When tetragonal CuMnP in P4/nmm, #129 (-2.4% uniaxial strain parallel to [100]) is calculated with PBE, the c-axis lattice parameter is 6.199 Å, the theoretical density is 6.694 g/cc, the mean NN distance is 2.305 Å, the minimum first-shell distance around Mn is 2.245 Å, the first-shell Mn bond distance (max.) is 2.245 Å and the mean transverse normal strain is 0.614 %.
We ran PBE+D3 on trigonal Hg3STe2 in P3m1, #156 (-0.75% uniaxial strain parallel to [0001]) and found that its lowest optical phonon frequency at Γ (imaginary shown as negative) is 12.16 1/cm.
When rhombohedral ordered Ga1.5Al0.5O3 in R3, #146 is calculated with HSE06@PBE, the calculated min. direct gap is 5.351 eV. Experimentally, Ga1.5Al0.5O3 (alloy, monoclinic beta, C2/m) has a band gap of 5.15 eV (film, XPS energy loss onset).
When monoclinic B5N2Sb2As in C2, #5 is calculated with PET-MAD-S 1.6 (machine-learned potential), the ΔE_f is 0.33 eV per atom.
We ran PBE on trigonal Cu2InGaO4 in P-3m1, #164 (under an applied pressure of 12 GPa) and found that its calculated E_g is 0.72 eV.
We ran PET-OMAD-S (machine-learned potential) on monoclinic BiAlTa2Se8 in P2, #3 (remark: doubtful: it includes the strain energy of another functional's geometry) and found that its ΔE_f is -0.59 eV per atom.
When orthorhombic ZnBi2O6 in Pmn21, #31 (+2.4% uniaxial strain parallel to [010]) is calculated with PBE, the unit-cell parameter a is 7.975 Å, the cell length b is 5.988 Å, the c-axis lattice parameter is 5.368 Å, the theoretical density is 7.505 g/cc, the mean NN distance is 2.092 Å and the minimum first-shell distance around Bi is 2.118 Å.
When rhombohedral ordered Mg0.5Hg0.5S in R3m, #160 is calculated with PBEsol, the lowest optical phonon frequency at Γ (imaginary shown as negative) is 42.83 1/cm.